## rhombohedral intermetallic CoAl5 (#167)
DFT-PBEsol results
bulk elastic modulus: 112 GPa

## tetragonal BHfN2Cl (#119)
PET-MAD-S 1.6 (machine-learned potential) results
wavenumber of the lowest-lying optical phonon at the Brillouin zone centre (negative if imaginary): 150.6 cm^-1

## tetragonal barium strontium titanium oxide BaSrTi2O6 (#123), -1.5% biaxial strain in the (001) plane
DFT-PBEsol results
computed bandgap: 1.79 eV
experiment: Ba0.5Sr0.5TiO3 (alloy, Pm-3m): optical gap = 3.96 eV (film)

## In2AlP3 (P3m1), +1% biaxial strain in the (11-20) plane
DFT-PBE results
unit cell dimension a: 4.127 angstrom
lattice parameter c: 10.17 angstrom
density: 3.901 g cm⁻³
avg. NN distance r_NN: 2.483 angstrom
minimum first-shell distance around In: 2.550 angstrom
longest In–X distance (X = first-shell neighbor): 2.605 angstrom

## rhombohedral scandium aluminum oxide ScAlO3 (#161)
MACE-MPA-0 (machine-learned potential) results
C44: 101.5 GPa

## monoclinic platinum palladium nickel silicide PtPd2NiSi4 (#6)
PET-OMat-S (machine-learned potential) results
wavenumber of the lowest-lying optical phonon at the Brillouin zone centre (negative if imaginary): 73.65 cm^-1

## ScGa2AlO6 (R3)
DFT-PBEsol results
density: 5.196 g cm⁻³
avg. NN distance r_NN: 1.921 angstrom
unit cell dimension a: 5.016 angstrom
lattice parameter c: 13.53 angstrom
average distance from the Ga site to its 6 nearest neighbors: 2.010 angstrom

## Sn6S3SeTe2 (C2/m)
PET-MAD-S 1.6 (machine-learned potential) results
remark: without LO-TO splitting
highest-frequency Γ mode without LO–TO splitting: 172 cm^-1

## thiospinel Co2NiS4
DFT-PBEsol results
unit cell dimension a: 9.196 angstrom
density: 5.207 g cm⁻³
avg. NN distance r_NN: 2.159 angstrom
experiment: a = 9.392 Å (powder)

## Sn (Pm-3m)
PET-MAD-S 1.6 (machine-learned potential) results
G_Hill: 24.92 GPa
modulus of elasticity (Hill average): 63.10 GPa
C11: 106.6 GPa
C12: 14.15 GPa
C44: 16.05 GPa
experiment: Sn (I41/amd): Young's modulus = 55 GPa (polycrystal, rolled); Sn (β (tetragonal), I41/amd): shear modulus = 20.6 GPa

## orthorhombic iron palladium boride FePdB2 (#38), -1.2% biaxial strain in the (001) plane
DFT-PBE results
unit cell dimension a: 3.022 angstrom
lattice parameter b: 3.050 angstrom
lattice parameter c: 8.075 angstrom
density: 8.207 g cm⁻³
avg. NN distance r_NN: 1.993 angstrom
minimum first-shell distance around Fe: 2.125 angstrom

## tetragonal WTeO6 (#123)
WC results
computed bandgap: 0.49 eV

## orthorhombic barium tin hafnium oxide BaSnHf2O6 (#25)
DFT-PBEsol results
remark: without LO-TO splitting
highest-frequency Γ mode without LO–TO splitting: 730 cm^-1

## zinc-blende AlAs (#216), +0.8% biaxial strain in the (110) plane
DFT-PBE results
orientationally averaged effective hole mass (harmonic average): 0.220 m_e
strain-induced change in total energy: 1.296 meV/atom
average in-plane stress (tensile positive): 1.123 GPa

## tetragonal hafnium tantalum oxide HfTaO4 (#115)
MACE-MPA-0 (machine-learned potential) results
remark: without LO-TO splitting
highest-frequency Γ mode without LO–TO splitting: 622 cm^-1

## rhombohedral sodium bismuth oxide NaBiO3 (#161)
DFT-PBE results
heat of formation: -1.12 eV atom⁻¹

## monoclinic scandium aluminum nitride ScAlN2 (#12), -3% uniaxial strain along [001]
optB86b-vdW results
computed bandgap: 0.57 eV

## orthorhombic ZrGe3O8 (#21), -1% biaxial strain in the (100) plane
PET-OMat-S (machine-learned potential) results
strain-induced change in total energy: 1.698 meV/atom
average in-plane stress (tensile positive): -2.308 GPa

## tetragonal Bi (#129)
DFT-PBE results
near-Fermi-level density of states (DOS, window half-width ≈ 0.2 eV): 0.605 states/eV per atom
⟨v_F⟩: 12.89 10⁵ m/s

## hexagonal intermetallic NbCrPb (#189)
DFT-PBE results
magnetic moment: 0.67 Bohr magnetons per atom

## trigonal Co7GeSi (#156)
MACE-MPA-0 (machine-learned potential) results
C44: 50.81 GPa

## HfTi3C2N2 (Pmm2)
revTPSS results
near-Fermi-level density of states (DOS, window half-width ≈ 0.2 eV): 0.267 states/eV per atom

## VAsCl (P3m1)
PBE+D2 results
remark: doubtful: it includes the strain energy of another functional's geometry
heat of formation: -0.57 eV atom⁻¹

## monoclinic indium gallium aluminum oxide In2GaAlO6 (#8), +6.75% shear strain between [100] and [010]
DFT-PBE results
electron effective mass m*: 0.22 m_e